DFT results

InGaSe₃ (No. 11) was studied in r2SCAN+rVV10, where its volume equals 26 Å^3/atom. Within DFT (r2SCAN), IrPt₃Ge₄ (No. 6) is found to have a volume of 16 Å^3/atom. Within DFT (r2SCAN), Sc₂ZrCu₄Ge₄ (No. 71) is found to have a volume of 16 Å^3/atom. Sr2MgAu2Zn (Ibam) was studied in DFT (r2SCAN), where its volume equals 26 Å^3/atom. PuGeF₆ (No. 225) was studied in DFT (r2SCAN), where its volume equals 21 Å^3/atom. Within DFT (r2SCAN), UIrSi₃ (No. 107) is found to have a volume of 17 Å^3/atom. Tl₂AgRuCl₆ (No. 12) was studied in r2SCAN+rVV10, where its volume equals 25 Å^3/atom. FeCo4 (I4/m) was studied in DFT (r2SCAN), where its volume equals 11 Å^3/atom. TlZnSnCl₅ (No. 15) was studied in r2SCAN+rVV10, where its volume equals 29 Å^3/atom. Within DFT (r2SCAN), MgIrTaO6 (P42nm) is found to have a volume of 11 Å^3/atom. Within DFT (r2SCAN), Ca₂Ir₂Ga (No. 71) is found to have a volume of 20 Å^3/atom. C₂₀H₁₃BrClN₃O (No. 2) was studied in r2SCAN+rVV10, where its volume equals 11 Å^3/atom. Within DFT (r2SCAN), Ba₆PtAg₂ (No. 14) is found to have a volume of 46 Å^3/atom. Within DFT (r2SCAN), Hf₃NiPd₃As₄ (No. 6) is found to have a volume of 17 Å^3/atom. AgNiTe (No. 129) was studied in DFT (r2SCAN), where its volume equals 19 Å^3/atom. Within DFT (r2SCAN), Zr₃Co₆Ga₂ (No. 229) is found to have a volume of 14 Å^3/atom. Within r2SCAN+U, Fe₄OF₆ (No. 137) is found to have a volume of 11 Å^3/atom. Within DFT (r2SCAN), Gd₂Pd₂Pb (No. 127) is found to have a volume of 23 Å^3/atom. In the lab, Gd2Pd2Pb (P4/mbm) shows a volume of 22.54 Å³/atom (diffraction). Within DFT (r2SCAN), Ti₃Ni₅ (No. 72) is found to have a volume of 12 Å^3/atom. Within DFT (r2SCAN), LaCuGa₂ (No. 63) is found to have a volume of 20 Å^3/atom. Within DFT (r2SCAN), HfZr₃Zn₄ (No. 123) is found to have a volume of 18 Å^3/atom. Within DFT (r2SCAN), La2CoSn2 (C2/m) is found to have a volume of 27 Å^3/atom. C₄H₁₀N₄O₂ (No. 14) was studied in r2SCAN+rVV10, where its volume equals 8 Å^3/atom. Measurements on it find a volume of 8.16 Å³/atom (173 K, diffraction). Rb₂NaLaCl₆ (No. 14) was studied in r2SCAN+rVV10, where its volume equals 31 Å^3/atom.